Calculated properties

[DFT-PBE] Ge1 O4 Si1 (Fmmm), at 16 GPa (remark: doubtful): hole eff. mass (directional harmonic avg.) = 1.761 mₑ
[WC] Nb1 P1 (P-6m2): D(E) averaged from about 0.2 eV below to about 0.2 eV above EF = 0.255 states/eV per atom, Fermi velocity averaged over the Fermi surface = 3.189 10⁵ m/s
[mBJ] Ge1 Sb2 Se1 Te3 (Imm2): computed bandgap energy = 0.00 eV
[PBE+D3(BJ)] I1 S1 Sb1 (Pnma), +1% biaxial strain in the (001) plane: length of lattice vector a = 8.518 Å, lattice constant b = 4.097 Å, length of lattice vector c = 10.02 Å, density ρ = 5.332 g/cm3, ⟨dNN⟩ = 2.708 Å, shortest Sb–neighbor distance in the first coordination shell = 2.503 Å; vs experimental value: I1 S1 Sb1 (Pnma): a = 8.49, b = 4.16, c = 10.1 Å (diffraction, on the paper's own axes); unstrained I1 S1 Sb1 (Pnma): density = 5.33 g/cm³ (308 K, X-ray)
[SevenNet-0 (machine-learned potential)] Al1 Ga1 O6 Sc2 (Cm), -1.5% uniaxial strain along [100]: E_strain = 1.087 meV atom⁻¹, uniaxial tensile stress (negative in compression) = -2.031 GPa
[DFT (LDA)] CoNi2Cu3Sn2 (Pm), -3% uniaxial strain along [100]: average volume per atom = 12.5 Å³/atom
[r²SCAN+D3(BJ)] La2 O7 Si2 (P21/m): conduction-band effective mass = 0.86 mₑ
[DFT-PBE] tetragonal perovskite BaTiO3: lowest zone-center optical phonon frequency (negative if imaginary) = -127.1 cm⁻¹, mean electronic dielectric constant ε∞ = 5.905, polarization-averaged long-wavelength refractive index = 2.430, optical birefringence (extraordinary minus ordinary) = -0.205; vs experimental value: electronic permittivity = 5.8 (square of refractive index), refractive index = 2.4 (average), size of the birefringence = 0.055 (tetragonal, single crystal, at 589 nm, 298 K, optically negative, nc < na)